DFT results

Ba2MgPt4Zn3 (P-4m2)
functional: r2SCAN meta-GGA
permittivity at 633 nm (ε1): -5.1
permittivity at 633 nm (ε2): 15

Rb2SrPu3O12 (P-1)
functional: r2SCAN meta-GGA
effective density of valence states at 300 K: 7.1e+20 per cm³
distance to the next valence band of its spin: 0.31 eV
distance to the valence top of the other spin: 0.58 eV

La3Ni (Pnma)
functional: r2SCAN meta-GGA
permittivity at 633 nm (ε1): -8.5
permittivity at 633 nm (ε2): 23

Ba2YInO5 (Cmc2_1)
functional: r2SCAN meta-GGA
mean Bader charge (Ba): 1.53 e
mean Bader charge (Y): 2.18 e
mean Bader charge (In): 1.81 e
mean Bader charge (O): -1.41 e

CaNiPd3O8 (R-3m)
functional: GW (G0W0 from r2SCAN)
theoretical least direct gap: 2.34 eV
theoretical band gap with spin-orbit coupling: 2.31 eV
quasiparticle weight at valence top: 0.62
quasiparticle weight at conduction bottom: 0.72

GeS (R3m)
functional: r2SCAN meta-GGA
r2SCAN gap without the coupling: 0.47 eV
measured: GeS (orthorhombic layered, Pnma): band gap = 1.69 eV (80 K, optical absorption)

Ba3Er2Cu2PtO10 (C2/m)
functional: r2SCAN+U
nearest neighbours (Cu–O): 1.94 Å
nearest neighbours (Pt–O): 2.01 Å
nearest neighbours (Er–O): 2.22 Å
nearest neighbours (Ba–O): 2.50 Å

Ba2CaMgAl2F14 (C2/c)
functional: r2SCAN meta-GGA
mean electron mass: 0.53 electron masses